Task: estimate the BEEF-vdW result for cubic AlPt2Ti (Fm-3m, No. 225).
Answer: DOS within ~0.2 eV of EF 0.859 states/eV per atom and average vF 3.766 10⁵ m/s

Task: estimate the WC result for rhombohedral Hf2NiPtSi2 (R3m, No. 160) (on the lattice of Ti2PtNiSi2).
Answer: calculated lowest direct bandgap 1.278 eV

Q: What does PET-MAD-S 1.6+D3(BJ) (machine-learned potential) give for monoclinic ordered In0.75Ga0.25P0.5Sb0.5 (Cm, No. 8)?
A: The heat of formation is -0.2 eV per atom.

Q: What does PBEsol+DMFT give for MnHgI2 (C2/m)?
A: The largest long-lived d-shell local moment in the paramagnetic state is 4.856 Bohr magnetons and the largest instantaneous d-shell magnetic moment is 4.871 Bohr magnetons.

Task: estimate the rVV10 result for C10H10Fe (P21/c) (at 4 GPa).
Answer: lowest optical phonon frequency at Γ (imaginary shown as negative) 70.25 cm^-1

Q: What does DFT (PBEsol) give for tetragonal FePd3Pt4 (P4/mmm, No. 123)?
A: The DOS within ~0.2 eV of EF is 1.393 states/eV per atom, the spin polarization near EF is 0.29 %, the G_VRH is 77.37 GPa, the Hill Young's modulus EH is 209.7 GPa, the elastic stiffness c11 is 399.1 GPa and the elastic stiffness c12 is 138.6 GPa.

Q: What does DFT (PBEsol) give for rhombohedral AuCoS2 (R-3m, No. 166)?
A: The G_VRH is 45.74 GPa, the Hill Young's modulus EH is 122.5 GPa, the elastic stiffness c11 is 173.1 GPa, the elastic stiffness c12 is 69.18 GPa and the elastic stiffness c13 is 89.48 GPa.

Task: estimate the hybrid DFT (HSE06) result for delafossite AgLuO2.
Answer: calculated band gap 3.5 eV

Q: What does DFT (PBEsol) give for orthorhombic GaScZn2 (Cmcm, No. 63) (on the lattice of YZn2Ga)?
A: The calculated band gap is 0.0 eV.

Q: What does PET-OMat-S (machine-learned potential) give for Hf3Co4Ga (P4/mmm)?
A: The heat of formation is -0.4 eV per atom.

Task: estimate the DFT-LDA result for α-CF4 (C2/c) (+0.5% biaxial strain in the (001) plane).
Answer: calculated lowest direct bandgap 9.105 eV

Q: What does r2SCAN+SOC give for Nb2CrB6 (P6/mmm)?
A: The DOS within ~0.2 eV of EF is 0.309 states/eV per atom, the largest single-site spin moment (m_max) is 2.353 Bohr magnetons and the maximum magnitude of the site-projected orbital moment is 0.003 Bohr magnetons.

Task: estimate the GAM result for In2CN2O2 (P63/mmc).
Answer: G_VRH 11.10 GPa, Hill Young's modulus EH 32.28 GPa, elastic stiffness c11 134.3 GPa, elastic stiffness c12 126.5 GPa and elastic stiffness c13 92.04 GPa

Task: estimate the LAK result for cubic As4GeS8 (F-43m, No. 216) (at 4.5 GPa).
Answer: optical absorption threshold at 10 per micron 2.032 eV, R(589 nm) 39.05 %, refractive index at 589 nm 4.229, extinction coefficient k at 589 nm 0.642, refractive index at 193 nm 1.748 and extinction coefficient k at 193 nm 1.978

Q: What does MACE-MPA-0 (machine-learned potential) give for MnCo2InN (P4/mmm) (remark: without LO-TO splitting)?
A: The highest optical phonon frequency at Γ is 477 cm^-1.

Task: estimate the DFT (PBEsol) result for Sr2Au3AlGe4 (P-4m2) (+1.6% uniaxial strain along [001]).
Answer: DOS within ~0.2 eV of EF 0.298 states/eV per atom, strain energy 0.682 meV/atom and uniaxial normal stress (compression negative) 0.710 GPa

Q: What does hybrid DFT (HSE06) give for monoclinic AlAs2Ga4N3 (Cm, No. 8) (remark: doubtful: it includes the strain energy of another functional's geometry)?
A: The heat of formation is -0.4 eV per atom.

Task: estimate the DFT (PBEsol) result for cubic CuIr4Ti (F-43m, No. 216).
Answer: mean atomic volume 15 A^3/atom

Q: What does r2SCAN+rVV10 give for hexagonal CdF6Mo (P6_3/mmc, No. 194) (remark: doubtful: it includes the strain energy of another functional's geometry)?
A: The heat of formation is -2.3 eV per atom.

Q: What does hybrid DFT (HSE06) give for triclinic As4BeGeSiZn (P1, No. 1)?
A: The calculated band gap is 1.5 eV.

Task: estimate the PBEsol+DMFT result for tetragonal B2FeW2 (P4/mbm, No. 127).
Answer: largest long-lived d-shell local moment in the paramagnetic state 1.379 Bohr magnetons and largest instantaneous d-shell magnetic moment 2.067 Bohr magnetons

Q: What does DFT (r2SCAN) give for Ba4TeSI2 (P2/m)?
A: The mean atomic volume is 41 A^3/atom.

Q: What does MACE-MPA-0 (machine-learned potential) give for ZrTa5C3Ge3 (P3m1)?
A: The heat of formation is 0.1 eV per atom.

Task: estimate the rMS-RPBEl result for Ir12Co2Ni (I4/m).
Answer: total magnetic moment per atom 0.3 μ_B/atom

Q: What does PET-OMat-S (machine-learned potential) give for tetragonal CeFeSi (P4/nmm, No. 129) (+2.25% biaxial strain in the (001) plane)?
A: The strain energy is 10.10 meV/atom and the mean biaxial stress (tension positive) is 3.958 GPa.

Q: What does MACE-MPA-0 (machine-learned potential) give for tetragonal CoNi6Pd (P4/mmm, No. 123)?
A: The lowest optical phonon frequency at Γ (imaginary shown as negative) is 129.2 cm^-1.

Task: estimate the TASK result for Pb4MnSe2Te3 (I4mm) (remark: not the ground state).
Answer: largest single-site spin moment (m_max) 4.617 Bohr magnetons

Task: estimate the DFT (PBEsol) result for rhombohedral PdPt2Si4 (R-3m, No. 166) (-2.4% biaxial strain in the (0001) plane).
Answer: DOS within ~0.2 eV of EF 0.344 states/eV per atom, strain energy 18.38 meV/atom and mean biaxial stress (tension positive) -7.818 GPa

Q: What does vdW-DF-cx give for cubic PbS3Sn (Pm-3m, No. 221) (at 12 GPa)?
A: The DOS within ~0.2 eV of EF is 0.318 states/eV per atom, the G_VRH is 44.10 GPa, the Hill Young's modulus EH is 116.7 GPa, the elastic stiffness c11 is 219.2 GPa, the elastic stiffness c12 is 55.81 GPa and the elastic stiffness c44 is 28.43 GPa.

In the lab, unstrained Bi2O2Se3Sr2 (P21/c) shows a volume of 24.33 Å³/atom (295 K, diffraction).
Q: What does hybrid DFT (HSE06) give for monoclinic Bi2O2Se3Sr2 (C2/m, No. 12) (-1.5% biaxial strain in the (001) plane)?
A: The mean atomic volume is 24 A^3/atom.

Q: What does PBEsol+DMFT give for monoclinic Fe5Ni2 (C2/m, No. 12)?
A: The largest long-lived d-shell local moment in the paramagnetic state is 2.057 Bohr magnetons and the largest instantaneous d-shell magnetic moment is 2.478 Bohr magnetons.

Task: estimate the PBEsol+D3(BJ) result for cubic NbPt3 (Pm-3m, No. 221).
Answer: elastic stiffness c44 114.3 GPa, Poisson's ratio (Voigt–Reuss–Hill average) 0.349, longitudinal sound velocity vl (polycrystalline) 4.835 km/s, transverse sound velocity vt of the polycrystalline aggregate 2.326 km/s and Debye characteristic temperature from elastic data 315.8 K